DFT results

Crystal; Space group; Case; Method; Result; experiment
CaC4O4; I4/mcm, #140; -; hybrid DFT (HSE06); computed lowest direct bandgap 3.92 eV; -
Al8SiO14; Cm, #8; -; hybrid DFT (HSE06); computed lowest direct bandgap 5.23 eV; -
α-GaO(OH); -; -; hybrid DFT (HSE06); "computed lowest direct bandgap 5.47 eV; density ρ 5.19 g/cc; E_compound − E_competing phases -5 meV/atom"; "density 5.23 g/cm³ (orthorhombic, 298 K); GaO(OH) (Pnma): band gap 4.9 eV (nanostructure, UV-vis absorption)"
PbSiO3; R-3, #148; -; HSE06+D3; "computed lowest direct bandgap 4.31 eV; density ρ 6.93 g/cc; E_compound − E_competing phases 71 meV/atom"; PbSiO3 (alamosite, P2/c): density 6488 kg/m³
Zr3SiO8; I-42m, #121; -; hybrid DFT (HSE06); "computed lowest direct bandgap 5.89 eV; computed band-gap energy (incl. SOC) 5.66 eV"; -
hexagonal YInO3; P63cm, #185; -; hybrid DFT (HSE06); computed lowest direct bandgap 3.87 eV; -
HgIn2O4; Fd-3m, #227; -; DFT (r2SCAN); computed lowest direct bandgap 0.77 eV; -
PbS; Pnma, #62; -; HSE06+D3; "computed lowest direct bandgap 1.70 eV; density ρ 7.97 g/cc; E_compound − E_competing phases 13 meV/atom"; "PbS (rock salt, Fm-3m): density 7.6 g/cm³ (300 K); PbS (rocksalt, Fm-3m): smallest direct gap 0.41 eV (300 K)"
Al2BiAs; I-42d, #122; -; hybrid DFT (HSE06); computed lowest direct bandgap 1.40 eV; -
CsO3; P21/c, #14; -; hybrid DFT (HSE06); "computed lowest direct bandgap 3.36 eV; computed band-gap energy (incl. SOC) 3.25 eV"; -
stannite Cu2CdGeSe4; I-42m, #121; -; r2SCAN+rVV10; computed lowest direct bandgap 0.17 eV; band gap 1.2 eV (α, stannite type)
cubic ZnIn2S4; Fd-3m; -; hybrid DFT (HSE06); computed lowest direct bandgap 2.48 eV; ZnIn2S4 (P63mc): band gap 2.46 eV (powder, diffuse reflectance)
Mg4VO5; I4/m, #87; -; hybrid DFT (HSE06); computed lowest direct bandgap 3.25 eV; -
Cu2TcBr6; P21/c, #14; -; hybrid DFT (HSE06); computed lowest direct bandgap 1.58 eV; -
CaAg2S2; P-3m1, #164; -; hybrid DFT (HSE06); computed lowest direct bandgap 1.89 eV; -
ScInN2; P-4m2, #115; -; hybrid DFT (HSE06); "computed lowest direct bandgap 2.92 eV; computed band-gap energy (incl. SOC) 2.29 eV"; -
Zn2NCl; Pna21, #33; -; DFT (r2SCAN); computed lowest direct bandgap 2.62 eV; band gap 3.21 eV
Tl2AlF5·H2O; Cmcm; no spin; r2SCAN+rVV10; computed lowest direct bandgap 4.37 eV; -
chalcopyrite AgAlS2; I-42d; -; B3LYP; "computed lowest direct bandgap 3.42 eV; computed band-gap energy (incl. SOC) 3.35 eV; density ρ 3.70 g/cc; E_compound − E_competing phases -92 meV/atom"; band gap 3.13 eV (single crystal, room-temperature gap), band gap 3.13 eV (chalcopyrite), density 3.94 g/cm³ (chalcopyrite)
AlSiTe3; P-31m, #162; -; hybrid DFT (HSE06); computed lowest direct bandgap 1.86 eV; -
Ga2TiO5; Cmcm; -; HSEsol; "computed lowest direct bandgap 4.79 eV; density ρ 5.13 g/cc; E_compound − E_competing phases 41 meV/atom"; -
Mg6MnO8; Fm-3m, #225; -; hybrid DFT (HSE06); computed lowest direct bandgap 4.67 eV; -
BaCu2Te2; Pnma, #62; -; hybrid DFT (HSE06); computed lowest direct bandgap 1.23 eV; -
Ca2GaPN4; Pmn21; -; hybrid DFT (HSE06); "computed lowest direct bandgap 2.66 eV; computed band-gap energy (incl. SOC) 2.66 eV; density ρ 3.74 g/cc; E_compound − E_competing phases 196 meV/atom"; -